First-principles data

Compound; Space group; Case; Functional; Remark; Result; experiment
C4Br2F6Te; C2/c; at 1.5 GPa; r2SCAN+D3(BJ); -; atomic volume 16.4 Å^3/atom; -
Mn2V3AlS8; R-3m; on the lattice of Mn2Cr3AlS8; PBEsol; -; calculated energy band gap 0.00 eV; -
Au2SiSe3; Cmc21; -; EV93; -; hole effective mass m_h* harmonically averaged over directions 0.834 m_0; -
Hf3S5Te; P3m1, No. 156; +1.5% shear strain between [11-20] and [0001]; r2SCAN+D3(BJ); -; "DOS within ~0.2 eV of E_F 0.189 states/eV per atom; energy difference ΔE with respect to the unstrained lattice 0.163 meV atom⁻¹; stress in shear 0.149 GPa"; -
TiLa3O4Cl5; Pnma, No. 62; -; r2SCAN+D3(BJ); -; atomic volume 19.2 Å^3/atom; -
SnSc2MgO6; R3, No. 146; -; LDA; doubtful; hole effective mass m_h* harmonically averaged over directions 4.680 m_0; -
MgZr2Pt4Zn; R-3m; R-3m order with 100% unlike pairs; PBEsol; -; DOS within ~0.4 eV of E_F 0.533 states/eV per atom; -
inverse Heusler CoFe2Si; -; -; LDA; -; "DOS within ~0.2 eV of E_F 0.477 states/eV per atom; Fermi-surface average of v_F 3.573 10⁵ m/s; degree of spin polarisation around E_F 31.51 %; largest local spin magnetic moment μ_spin 2.585 μB"; -
InAg4Ba2Si3; P-4m2, No. 115; -; PET-OMAD-S (machine-learned potential); -; bulk modulus B_0 66 GPa; -
Ti4Rh4AsP3; P-43m; -; revTPSS; -; enthalpy of formation -0.88 eV per atom; -
Ga2B5N6P; R3m, No. 160; -; r2SCAN; -; DOS within ~0.4 eV of E_F 0.031 states/eV per atom; -
Sn2Ag5Cu; Pm, No. 6; -1.5% uniaxial strain along [001], other dimensions held; r2SCAN; -; "average distance from each atom to its closest neighbor 2.869 angstrom; shortest Ag–neighbor distance in the first coordination shell 2.831 angstrom; d_max from Ag to its first coordination shell 3.035 angstrom"; -
RbCuCoTe2; I-4m2; on the lattice of RbCuMnTe2; LDA; -; "DOS within ~0.2 eV of E_F 1.056 states/eV per atom; degree of spin polarisation around E_F -58.81 %; largest local spin magnetic moment μ_spin 1.868 μB"; -
lanthanum cobaltate (LaCoO3); Imma, No. 74; at 6 GPa; PBEsol; -; total magnetic moment per atom 0.20 μ_B/atom; LaCoO3 (phase not stated): saturation moment per atom = 0.12 μB (10 K, tensile-strained epitaxial film on LSAT(110), magnetization curve)
WTiSi2C4; P3m1; P3m1 order with 20% unlike pairs; PBEsol; doubtful: the average over energy may be far from the value at the Fermi level itself, and can even change the other way; DOS within ~0.4 eV of E_F 0.275 states/eV per atom; -
In2Pt3; P6_3/mmc, No. 194; -2% uniaxial strain along [1-100]; r2SCAN; -; "cell parameter a 5.546 angstrom; c-axis lattice parameter 13.92 angstrom; crystal density 14.40 g/cm^3; average distance from each atom to its closest neighbor 2.743 angstrom; shortest In–neighbor distance in the first coordination shell 2.734 angstrom; d_max from In to its first coordination shell 2.906 angstrom"; unstrained In2Pt3 (hexagonal Pt3Tl2 type, P63/mmc): a = 5.576, c = 13.692 Å (300 K, x-ray powder diffraction)